First-principles data

Within optB88-vdW//rev-vdW-DF2, the (111) surface of CuAl [C2/m] (outer planes as cut: Cu/Al/Al/Cu2 at depths of 0.0/0.7/0.8/1.1 Å, axes: 12.1 × 4.1 × 6.9 Å) (remark: not checked against measurements) is found to have a work function φ of 4.6 eV.

a one-atom-thick Al film lattice-matched to Ru(0001) was studied in RPBE (remark: the added element's arrangement is assumed), where its work function φ equals 4.3 eV.

The (100) surface of Rh2Si [Pnma] (outer planes as cut: Rh/Si/Si/Rh at depths of 0.0/0.3/0.7/1.0 Å, axes: 5.5 × 3.9 × 7.4 Å) was studied in r2SCAN+rVV10//rev-vdW-DF2 (remark: not checked against measurements), where its work function φ equals 4.8 eV.

Decohesion at a (111) layer of vanadium atoms substituting for copper in Cu [Fm-3m, #225] (vanadium sheet concentration 4.52/nm², equivalent to 1 in every 4 primitive planar cells, neutral supercell, split at an interlayer distance of 2.06 Å and then relaxed, V on the exposed face) was studied in DFT (r2SCAN), where its work function φ (of the face with V) equals 4.6 eV.

In experiments on TaSi2 (P6222), the work function is 4.71 eV (298 K). Within optB88-vdW//rev-vdW-DF2, the (10-12) surface plane of TaSi2 [P6422, #181] (outer planes as cut: TaSi/Si/Si/Si at depths of 0.0/0.4/0.8/0.9 Å) (remark: not checked against measurements) is found to have a work function φ of 4.6 eV.

As measured, the (110) surface of Mo (Im-3m) has a work function of 4.95 eV ((110) face). Within LDA on rescaled PBEsol geometries, the (110) surface of Mo [Im-3m] (unreconstructed) (remark: not checked against measurements) is found to have a work function φ of 4.8 eV.

As measured, Rh (Fm-3m) has a work function of 4.98 eV (thermionic). Within LDA on rescaled PBEsol geometries, the (553) surface plane of Rh [Fm-3m, #225] (vicinal to (111), no surface reconstruction) (remark: not checked against measurements) is found to have a work function φ of 5.3 eV.

As measured, VSi2 (P6222) has a work function of 3.2 eV (298 K). The (10-11) surface of VSi2 [P6222] (outer planes as cut: VSi/Si/Si2/Si at depths of 0.0/0.5/1.1/1.7 Å) was studied in rev-vdW-DF2 (remark: not checked against measurements), where its work function φ equals 4.4 eV.

The (100) surface plane of NiAl [Pm-3m, #221] (17.2 Å thick slab with Ni- and Al-terminated faces, cleaved between planes 1.43 Å apart, relaxed in a (1×1) surface cell) was studied in DFT (r2SCAN) (remark: r2SCAN probably overstates the clean faces' magnetism), where its work function φ (on the side cut with Ni outermost) equals 4.7 eV and its work function φ (on the side cut with Al outermost) equals 3.9 eV.

bare tetragonal W2N(001), of the β-Mo2N type was studied in RPBE on r2SCAN+rVV10 geometries (remark: the surface is metastable, as it has a lower form), where its work function φ equals 3.7 eV.

Zn-substituted W(110) with 25% Zn in the first atomic layer was studied in RPBE (remark: the added element's arrangement is assumed), where its work function φ equals 4.5 eV.

Experimentally, NiSi (Pnma) has a work function of 4.82 eV. Within RPBE//rev-vdW-DF2, the (102) surface plane of NiSi [Pnma, #62] (outer planes as cut: Si/Ni/Si/Si at depths of 0.0/0.1/0.3/0.4 Å, axes: 5.2 × 3.4 × 5.6 Å) (remark: not checked against measurements) is found to have a work function φ of 4.6 eV.

Measurements on TiSi2 (Fddd) find a work function of 3.95 eV. The (131) surface plane of TiSi2 [Fddd, #70] (outer planes as cut: TiSi2/TiSi2/TiSi2/TiSi2 at depths of 0.0/0.6/2.3/2.9 Å, axes: 4.8 × 8.3 × 8.5 Å) was studied in r2SCAN+rVV10//rev-vdW-DF2 (remark: not checked against measurements), where its work function φ equals 4.2 eV.

In the lab, Ag (Fm-3m) shows a work function of 4.3 eV (bulk). Within r2SCAN+rVV10 on rescaled PBEsol geometries, the (557) surface plane of Ag [Fm-3m, #225] (vicinal to (111), no surface reconstruction) (remark: not checked against measurements) is found to have a work function φ of 4.4 eV.

The (375) surface plane of CoSi2 (fluorite-type, no reconstruction, stepped surface with (111) terraces ending in a full Si-Co-Si layer, edge termination ranked third in stability by PBEsol at the midpoint of the chemical potential range, minimum coordination number 4 (on Co), Si-deficient by 1 atom per period with respect to the crystal and its terraces) was studied in r2SCAN+rVV10 on rescaled PBEsol geometries (remark: not checked against measurements), where its work function φ equals 4.8 eV.

Within r2SCAN+rVV10//rev-vdW-DF2, the (0001) surface plane of WAl5 [P6322, #182] (outer planes as cut: Al2W/Al3/Al2W/Al3 at depths of 0.0/2.2/4.4/6.6 Å) (remark: not checked against measurements) is found to have a work function φ of 4.3 eV.

The (111) surface plane of Al3Sc (L12 structure, unreconstructed) was studied in DFT (PBEsol) (remark: not checked against measurements), where its work function φ equals 4.4 eV.

Experimentally, Pb (Fm-3m) has a work function of 3.97 eV (photoelectric). Within DFT (PBEsol), the (223) surface plane of Pb [Fm-3m, #225] (vicinal to (111), no surface reconstruction) (remark: not checked against measurements) is found to have a work function φ of 3.8 eV.

Within r2SCAN+rVV10, bare cubic TaN(100), distorted (in the lower form that is left once adsorbed CO is removed) (remark: the thin slab distorts; the surface is metastable, as it has a lower form) is found to have a work function φ of 4.1 eV.

Within r2SCAN+rVV10 on rescaled PBEsol geometries, the (132) surface of NiSi2 (fluorite structure, unreconstructed, terrace ending in a whole Si-Ni-Si layer, vicinal to (111), lowest-energy edge termination in PBEsol at midway chemical potentials, whose least coordinated atom is Si with 5 neighbours, stoichiometric) (remark: not checked against measurements) is found to have a work function φ of 4.9 eV.

The (210) surface plane of PdAl [P213, #198] (outer planes as cut: AlPd/Pd/Al/Al at depths of 0.0/0.2/0.3/0.4 Å) was studied in RPBE//rev-vdW-DF2 (remark: not checked against measurements), where its work function φ equals 4.5 eV.

The (211) surface plane of Mo3Al [Pm-3n, #223] (outer planes as cut: Mo2/Al2Mo2/Mo2/Mo2 at depths of 0.0/0.5/1.0/2.0 Å) was studied in r2SCAN+rVV10//rev-vdW-DF2 (remark: not checked against measurements), where its work function φ equals 4.4 eV.

Measurements on Ni2Si (Pnma) find a work function of 4.94 eV. Within r2SCAN+rVV10//rev-vdW-DF2, the (102) surface of Ni2Si [Pnma] (outer planes as cut: Ni/Ni/Ni2/Ni2 at depths of 0.0/0.5/0.9/1.2 Å, axes: 5.0 × 3.7 × 7.0 Å) (remark: not checked against measurements) is found to have a work function φ of 4.6 eV.

Within rev-vdW-DF2, the (101) surface plane of TiSi [Pnma, #62] (outer planes as cut: Si/Si/TiSi/Ti at depths of 0.0/0.8/1.2/2.2 Å, axes: 6.5 × 3.6 × 5.0 Å) (remark: not checked against measurements) is found to have a work function φ of 5.1 eV.

Within rev-vdW-DF2, the (001) surface plane of VAl3 [I4/mmm, #139] (outer planes as cut: AlV/Al2/AlV/Al2 at depths of 0.0/2.1/4.1/6.2 Å, axes: 3.8 × 3.8 × 8.3 Å) (remark: not checked against measurements) is found to have a work function φ of 4.6 eV.

Measurements on MoSi2 (I4/mmm) find a work function of 4.73 eV. Within rev-vdW-DF2, the (102) surface plane of MoSi2 [I4/mmm, #139] (outer planes as cut: Si/Si/Mo/Si at depths of 0.0/0.4/0.8/1.2 Å, axes: 3.2 × 3.2 × 7.9 Å) (remark: not checked against measurements) is found to have a work function φ of 5.2 eV.

Within RPBE//rev-vdW-DF2, the (101) surface of HfSi [Pnma] (outer planes as cut: Si/Si/HfSi/Hf at depths of 0.0/0.8/1.2/2.3 Å, axes: 6.9 × 3.8 × 5.2 Å) (remark: not checked against measurements) is found to have a work function φ of 4.9 eV.

In experiments on Ir (fcc (A1), Fm-3m), the work function is 5.4 eV. The (775) surface plane of Ir [Fm-3m, #225] (vicinal to (111), no surface reconstruction) was studied in LDA on rescaled PBEsol geometries (remark: not checked against measurements), where its work function φ equals 5.7 eV.

Measurements on CoSi (P213) find a work function of 4.87 eV (polycrystal). Within r2SCAN+rVV10//rev-vdW-DF2, the (301) surface plane of CoSi [P213, #198] (outer planes as cut: Co/Co/Co/Co at depths of 0.0/0.2/0.3/0.5 Å) (remark: not checked against measurements) is found to have a work function φ of 4.4 eV.

The (211) surface plane of NbAl3 [I4/mmm, #139] (outer planes as cut: Al/Al/Al/Nb at depths of 0.0/0.4/0.8/1.3 Å, axes: 3.8 × 3.8 × 8.6 Å) was studied in optB88-vdW//rev-vdW-DF2 (remark: not checked against measurements), where its work function φ equals 4.3 eV.

In experiments on HfN (Fm-3m), the work function is 3.7 eV. The (110) surface plane of HfN [Fm-3m, #225] (slab with a stepped cut, 16.0 Å thick, in-plane periodicity 4.52 Å by 6.40 Å) was studied in DFT (r2SCAN) (remark: r2SCAN probably overstates the clean faces' magnetism), where its work function φ equals 2.6 eV.

Cleavage fracture on a (0001) plane decorated with Cu_Co substitutional defects in Co [P63/mmc, #194] (copper sheet concentration 4.78/nm², equivalent to 1 in every 4 primitive planar cells, neutral supercell, split at an interlayer distance of 1.98 Å and then relaxed, Cu on the exposed face) was studied in DFT (PBEsol), where its work function φ (of the face with Cu) equals 5.1 eV.